Calculated properties

A gallium-for-germanium substitution (4-fold site) in GeS (germanium monosulfide) (Amm2, No. 38) (1-in-12 replacement) was studied in r2SCAN+rVV10, where its substitutional energy equals -0.03 eV.
A neutral thallium-on-tellurium antisite (site 2 of 2) in Tl<sub>2</sub>Cu<sub>2</sub>GeTe<sub>4</sub> (Fmm2, No. 42) (pure-element reservoirs, 36-atom supercell) was studied in PET-OMat-S (machine-learned potential), where its E<sub>f</sub> equals 0.84 eV.
The (100) surface plane of MoPtNi<sub>2</sub> (I-4m2, No. 119) (film thickness 3.6 Å) was studied in DFT-PBEsol, where its specific surface energy equals 2.81 J/m^2.
In experiments on LaSb2 (Cmce), the band gap is 0 eV (a metal, no gap). LaSb2 (P21/c) was studied in DFT-HSE06, where its calculated energy gap equals 0.00 eV.
The (100) surface plane of BaAgBi (P4/nmm, No. 129) (film thickness 12.4 Å) was studied in DFT-HSE06, where its calculated minimum direct energy gap equals 0.286 eV.
Within DFT-PBEsol, the (110) surface plane of La<sub>5</sub>AgZn<sub>4</sub> (P4/mmm, No. 123) (film thickness 7.9 Å) (remark: doubtful: the cells may differ in a second way, such as a distortion that only some of them made, so their differences needn't come from the stated change) is found to have a specific surface energy of 0.91 J/m^2.
Au6Ag (P4/mmm) was studied in DFT-r2SCAN, where its a-axis length equals 4.022 Å and its cell length c equals 8.135 Å.
Within DFT-PBEsol, the (100) surface plane of HfRuPdGa (I-4m2, No. 119) (film thickness 6.3 Å) is found to have a specific surface energy of 2.14 J/m^2.
Within DFT-PBEsol, Ca<sub>3</sub>Bi<sub>3</sub>As<sub>2</sub>PSe<sub>3</sub> (Cm, No. 8) is found to have a formation energy per atom of -0.89 eV atom⁻¹.
Within DFT-HSE06, the (110) surface of TaCuZn2 (P4mm) (4.0 Å film) (remark: doubtful: it includes the strain energy of another functional's geometry) is found to have a specific surface energy of 1.60 J/m^2.
Within r2SCAN+SOC, a silicon-for-carbon substitution in Nb<sub>2</sub>CN (P-6m2, No. 187) (1-in-8 replacement) is found to have a substitutional energy of 4.10 eV.
Within SG4, a neutral magnesium-on-yttrium antisite in Mg<sub>3</sub>Y<sub>3</sub>AgCuZn (P-6, No. 174) (27-site supercell) is found to have an average DOS within approximately ±0.4 eV of the Fermi level of 0.780 states/eV per atom.
As measured, undoped LiNb3O8 (P21/c) has a band gap of 3.76 eV (powder, diffuse reflectance). Within DFT-HSE06, Pb substituting for Li in LiNb3O8 (Cm) (1 in 4) (remark: doubtful: the moment doesn't fit the electron count, so bands are partly filled on this k-mesh) is found to have a calculated max. energy gap near E<sub>F</sub> of 2.245 eV, a calculated electronic gap between occupied and empty levels of 0.000 eV, a total magnetization of the cell of 0.506 μ_B and a largest atomic spin magnetic moment of 0.130 μ_B.
Within DFT-r2SCAN, a zinc-for-copper substitution in Hf<sub>4</sub>Ir<sub>3</sub>Cu (Pmm2, No. 25) (1-in-4 replacement) is found to have an a-axis length of 3.170 Å, a lattice parameter b of 4.388 Å, a cell length c of 10.21 Å, a mean dopant-site bond length (CN = 11) of 2.872 Å and a relative variation of the volume per atom of 0.376 %.
A thin (11-20)-oriented layer of Co<sub>3</sub>Cu (thickness ≈ 7 Å, indexed as {110} in the underlying cubic cell, Ag substituted for the outermost Cu) was studied in DFT-HSE06, where its average DOS within approximately ±0.2 eV of the Fermi level equals 0.231 states/eV per atom, its near-E<sub>F</sub> spin polarization equals 17.75 % and its largest atomic spin magnetic moment equals 2.215 μ_B.
Within DFT-r2SCAN, a neutral silver-on-gallium antisite (next to 6 Ag and 6 Ga) in Ag<sub>6</sub>ZnGa<sub>5</sub> (C2/m, No. 12) (36-site supercell) is found to have an average outward displacement of the defect's nearest neighbors of -0.008 Å and a largest atomic shift in the host crystal of 0.145 Å.